Computed values

Task: estimate the LDA result for Sc2GaN3 in P-3m1, trigonal.
Answer: calculated smallest direct gap 1.901 eV

Q: What does PBEsol give for cubic PbTiO3 in Pm-3m?
A: The volume is 12.1 Å³ per atom.
In the lab, PbTiO3 (P4mm) shows a volume of 12.62 Å³/atom (298 K, diffraction).

Task: estimate the r2SCAN result for lead scandium tantalate in Amm2, orthorhombic (remark: doubtful: it includes the strain energy of another functional's geometry).
Answer: energy of formation -2.63 eV per atom

Task: estimate the PBEsol result for a sheet of Hf2Se3S (+1.6% uniaxial strain along a shortest lattice vector).
Answer: transverse strain in the plane -0.317 %

Q: What does LDA give for YSc2N3 in C2/m, monoclinic (-1.5% uniaxial strain parallel to [010])?
A: The calculated band gap is 0.00 eV.

Q: What does r2SCAN+rVV10 give for VCr2AlO6 in R3 (+2% biaxial strain in the (0001) plane) (remark: not the ground state)?
A: The net moment is 0.80 μB per atom.

Q: What does PBE give for zinc metagermanate in C2/c, monoclinic (+2.4% uniaxial strain parallel to [001])?
A: The energy relative to the unstrained cell is 1.465 meV/atom and the uniaxial stress, positive in tension is 1.826 GPa.

Task: estimate the PBEsol result for Co2Cu3Al2 in R3m, rhombohedral (-1% equibiaxial strain in (0001)).
Answer: lattice constant a 2.583 Å, lattice constant c 42.93 Å, density 7.277 g/cm³, mean distance to the nearest neighbour 2.503 Å, shortest distance from Co to its first shell of neighbours 2.426 Å and longest distance from Co to its first shell of neighbours 2.583 Å

Task: estimate the rigid-ion Morse (force field) result for MgZnGe2O6 in R3, rhombohedral (+2% equibiaxial strain in (0001)).
Answer: volume 10.1 Å³ per atom

Q: What does PBEsol give for cubic zirconium nitride (remark: without LO-TO splitting)?
A: The top optical phonon is 500 cm⁻¹.

Q: What does PBEsol give for YScAl2O6 in P-3m1, trigonal (in the YLuAl2O6 lattice)?
A: The hole mass (harmonic mean over directions) is 1.147 m_e.

Task: estimate the PBEsol result for MgZnGeSb2 in P-6m2, hexagonal.
Answer: energy of formation 0.03 eV per atom

Q: What does PET-OMAD-S (machine-learned potential) give for Li2TaNbO6 in R3, rhombohedral (+0.75% equibiaxial strain in (11-20))?
A: The volume is 10.6 Å³ per atom.

Q: What does PBEsol give for a two-dimensional crystal of Ge2PBr (biaxially strained in plane by -2%)?
A: The ionization potential is 5.14 eV.

Task: estimate the LDA result for MoSeS in C2/m (+2% biaxial strain in the (100) plane).
Answer: calculated smallest direct gap 1.184 eV

Task: estimate the LDA result for simple cubic germanium in Pm-3m, cubic.
Answer: density of states within about 0.2 eV of the Fermi level 0.450 states/eV per atom and mean Fermi velocity 14.36 10⁵ m/s

Task: estimate the r2SCAN result for Mn2NH in R-3m, rhombohedral (remark: doubtful).
Answer: energy of formation -0.21 eV per atom

Task: estimate the PBEsol result for InGa2AlO6 in R3, rhombohedral (-3% uniaxial strain parallel to [11-20]).
Answer: energy relative to the unstrained cell 7.944 meV/atom and uniaxial stress, positive in tension -8.059 GPa

Task: estimate the PBE+D3 result for In6PAs3Sb2 in P3m1, trigonal (-2.4% equibiaxial strain in (0001)).
Answer: calculated band gap 0.00 eV

Q: What does PET-OMat-S (machine-learned potential) give for PbHgTe2 in R-3m, rhombohedral?
A: The volume is 32.2 Å³ per atom.

Task: estimate the PW91 result for Fe2PtNi in Pmm2.
Answer: density of states within about 0.4 eV of the Fermi level 0.846 states/eV per atom, spin polarisation near the Fermi level -32.89 % and largest spin moment on one atom 2.798 μB

Q: What does HSE03 give for copper cadmium germanium selenide in I-42m, tetragonal?
A: The calculated band gap is 0.53 eV.
As measured, it has a band gap of 1.29 eV (300 K).

Task: estimate the PBEsol result for K2PtC2 in P-3m1, trigonal (-2% equibiaxial strain in (0001)).
Answer: calculated smallest direct gap 0.968 eV

Task: estimate the rSCAN result for ScInAl2N4 in P3m1, trigonal.
Answer: volume 12.6 Å³ per atom

Q: What does rigid-ion Morse (force field) give for Ba3Ti2SnO9 in Cmmm, orthorhombic (+0.75% equibiaxial strain in (010))?
A: The volume is 13.4 Å³ per atom.

Task: estimate the PBEsol result for full-Heusler MnCo2Ga.
Answer: bulk modulus 222 GPa

Task: estimate the LDA (VWN) result for Fe2CoCu in P2/m.
Answer: density of states within about 0.2 eV of the Fermi level 0.958 states/eV per atom, mean Fermi velocity 2.679 10⁵ m/s, spin polarisation near the Fermi level -48.89 % and largest spin moment on one atom 2.467 μB

Task: estimate the SCAN result for SnSiSe4 in C2.
Answer: calculated band gap 1.27 eV

Task: estimate the PBE result for LuNbO4 in Cmmm.
Answer: mean electron mass 0.88 electron masses

Task: estimate the PBE result for Sn2SbTaO6 in I4/m, tetragonal.
Answer: lowest optical phonon at the zone centre (negative if imaginary) -185.6 cm⁻¹

Q: What does PBEsol give for Ba2ZrSnO6 in P4/mmm, tetragonal (+3.6% equibiaxial strain in (110))?
A: The hole mass (harmonic mean over directions) is 1.218 m_e, the energy relative to the unstrained cell is 33.67 meV/atom and the mean in-plane stress, positive in tension is 9.995 GPa.

Task: estimate the PBEsol result for GaAl2PAs2 in P3m1, trigonal (P = 0.5 GPa).
Answer: lattice constant a 3.955 Å, lattice constant c 9.677 Å, density 3.857 g/cm³, mean distance to the nearest neighbour 2.406 Å, shortest distance from Ga to its first shell of neighbours 2.433 Å and longest distance from Ga to its first shell of neighbours 2.442 Å